{"compound": "trigonal TaSiC2", "space_group": "P3m1", "system": "neutral antisite silicon on the tantalum sublattice (Si_Ta) (site 1 of 3), calculated in a cell of 36 atoms", "method": "r2SCAN+rVV10", "electronic DOS in a window of about ±0.4 eV centered on the Fermi energy [states/eV per atom]": 0.308}
{"compound": "ZnV2O6", "space_group": "C2", "system": "neutral V-on-Zn antisite, 36-atom cell", "method": "AM05", "net spin magnetization integrated over the cell [μ_B]": 3, "maximum site-projected spin moment [μ_B]": 1.475}
{"compound": "rhombohedral In3Al2P3As2", "space_group": "R3m", "method": "r2SCAN+D4", "computed Eg [eV]": 1.2}
{"compound": "trigonal ZrPCl", "space_group": "P3m1", "system": "atomically thin sheet, N = 2 layers", "method": "PBE+D3(BJ)", "mean distance to the closest neighbouring atom [Å]": 2.579, "height difference Δz between the highest and lowest atoms [Å]": 9.040, "avg. interlayer spacing [Å]": 5.971}
{"compound": "Pb2CdS2Se", "space_group": "P3m1", "system": "neutral Se-on-Pb antisite (next to 6 S), 24-atom cell, from the pure elements", "method": "RPBE", "remark": "doubtful: it includes the strain energy of another functional's geometry", "defect formation energy [eV]": 1.9}
{"compound": "Pt", "system": "(111) surface slab, ca. 14 Å thick", "method": "WC", "vacuum work function [eV]": 5.8}
{"compound": "fluorite-type AuGa2", "measured": "volume = 18.57 Å³/atom (diffraction)", "method": "DFT-PBE", "atomic volume [A^3/atom]": 20}
{"compound": "TiCu", "system": "(11-20) film, about 8 Å thick", "method": "DFT-PBE", "lattice parameter a [Å]": 4.566, "unit cell dimension b [Å]": 4.700, "mean distance to the closest neighbouring atom [Å]": 2.478, "height difference Δz between the highest and lowest atoms [Å]": 6.890}
{"compound": "TaSnSe4", "space_group": "P-3m1", "system": "neutral F interstitial, 24-atom cell, from the pure elements", "method": "SevenNet-0 (machine-learned potential)", "remark": "doubtful: it includes the strain energy of another functional's geometry", "defect formation energy [eV]": -1.9}
{"compound": "Bi6Se2STe6", "system": "atomically thin sheet", "method": "revPBE+D3(BJ)", "EA [eV]": 4.3}
{"compound": "monoclinic osmium nickel boride OsNi3B4", "space_group": "Pm", "method": "MS2", "remark": "doubtful: it includes the strain energy of another functional's geometry", "formation energy [eV atom⁻¹]": -0.1}
{"compound": "wurtzite GaAs", "space_group": "P63mc", "system": "(11-20) surface, 4.1 Å film", "measured": "GaAs (F-43m): ionisation energy = 5.56 eV", "method": "PBE0@PBE", "ionisation energy [eV]": 6.3}
{"compound": "rhombohedral manganese tin oxide MnSnO3", "space_group": "R3c", "method": "DFT-PBE", "remark": "not the ground state", "theoretical density [g/cm3]": 6.020, "mean distance to the closest neighbouring atom [Å]": 2.086, "lattice parameter a [Å]": 5.440, "cell parameter along the c axis [Å]": 14.31, "average distance between Sn and its 6 nearest neighbours [Å]": 2.121}
{"compound": "Na3As-type Li3P", "system": "germanium incorporated on the phosphorus sublattice (Ge_P), 12.5% Ge-doped, under +2% (0001) epitaxial strain", "method": "optB88-vdW", "computed largest spacing between adjacent energy levels near the Fermi level [eV]": 0.464, "computed ε(lowest unoccupied) − ε(highest occupied) [eV]": 0.000}
{"compound": "tetragonal sodium silver copper iodide Na2AgCuI4", "space_group": "P-42m", "method": "DFT-PBEsol", "formation energy [eV atom⁻¹]": -0.8}
{"compound": "Si", "space_group": "Ia-3", "measured": "a = 6.64 Å (BC8, phase formed at high pressure), density = 2.559 g/cm³ (Si-III (gamma), cubic, metastable, after pressure release)", "method": "DFT (r2SCAN)", "lattice parameter a [Å]": 6.643, "theoretical density [g/cm3]": 2.545, "mean distance to the closest neighbouring atom [Å]": 2.317, "average distance between Si and its 4 nearest neighbours [Å]": 2.374}